{"compound": "orthorhombic Ra2SiS4", "space_group": "Pnma", "method": "r²SCANh", "bandgap calculated with spin–orbit coupling (SOC) [eV]": 4.30}
{"compound": "TlLu6Sc5O18", "space_group": "Cm", "method": "HSE06", "bandgap calculated with spin–orbit coupling (SOC) [eV]": 4.17, "calculated density [g/cm^3]": 7.42, "energy relative to the most stable decomposition products [meV/atom]": 39}
{"compound": "cubic Cs2NaIrF6", "space_group": "Fm-3m", "system": "gap: G0W0, wavelength: 589, thickness: 500", "method": "G0W0@r²SCAN (with PBE's spin-orbit coupling added)", "bandgap calculated with spin–orbit coupling (SOC) [eV]": 6.14, "theoretical offset of the smallest direct gap above the band gap in the presence of spin-orbit interaction [eV]": 0.00}
{"compound": "triclinic Be4In5Ir3S16", "space_group": "P-1", "method": "r²SCANh", "bandgap calculated with spin–orbit coupling (SOC) [eV]": 2.21, "energy relative to the most stable decomposition products [meV/atom]": 15}
{"compound": "vacancy-ordered double perovskite Cs2PdBr6", "space_group": "Fm-3m", "system": "temperature: 300, carriers: electrons, doping: 19", "method": "r²SCAN", "bandgap calculated with spin–orbit coupling (SOC) [eV]": 1.60, "experimental value": "band gap = 1.58 eV (single crystal, diffuse reflectance)"}
{"compound": "rhombohedral BiBO3", "space_group": "R3m", "method": "HSE06+D3", "bandgap calculated with spin–orbit coupling (SOC) [eV]": 4.24, "energy relative to the most stable decomposition products [meV/atom]": 55}
{"compound": "tetragonal Cs2UO4", "space_group": "I4/mmm", "system": "gap: HSE06, wavelength: 589, thickness: 500", "method": "HSE06, changed by as much as spin-orbit coupling changes PBE's", "bandgap calculated with spin–orbit coupling (SOC) [eV]": 3.20}
{"compound": "triclinic Ca6Sn5Si7O30", "space_group": "P-1", "method": "r²SCANh", "bandgap calculated with spin–orbit coupling (SOC) [eV]": 5.24, "energy relative to the most stable decomposition products [meV/atom]": 18}
{"compound": "monoclinic HfO(OH)Cl", "space_group": "P21/m", "method": "HSE06", "bandgap calculated with spin–orbit coupling (SOC) [eV]": 5.61, "energy relative to the most stable decomposition products [meV/atom]": 64}
{"compound": "rhombohedral IrTe6Br3", "space_group": "R-3c", "system": "gap: HSE06, wavelength: 589, thickness: 500", "method": "HSE06, changed by as much as spin-orbit coupling changes PBE's", "bandgap calculated with spin–orbit coupling (SOC) [eV]": 1.37}
{"compound": "monoclinic Li7Lu8AuO16", "space_group": "Pm", "method": "HSE06", "bandgap calculated with spin–orbit coupling (SOC) [eV]": 4.71, "calculated density [g/cm^3]": 8.16, "energy relative to the most stable decomposition products [meV/atom]": 51}
{"compound": "monoclinic Ba5Ta4S15", "space_group": "C2/c", "method": "HSEsol", "bandgap calculated with spin–orbit coupling (SOC) [eV]": 1.48, "calculated density [g/cm^3]": 5.52, "energy relative to the most stable decomposition products [meV/atom]": 4}
{"compound": "hexagonal CsZnAs", "space_group": "P63/mmc", "system": "temperature: 300, carriers: electrons, doping: 19", "method": "r²SCAN's bands with HSE06's correction to the gap (with spin-orbit coupling)", "bandgap calculated with spin–orbit coupling (SOC) [eV]": 1.04}
{"compound": "tetragonal NaLuO2", "space_group": "I41/amd", "system": "gap: HSE06, wavelength: 589, thickness: 500", "method": "HSE06, changed by as much as spin-orbit coupling changes PBE's", "bandgap calculated with spin–orbit coupling (SOC) [eV]": 5.68}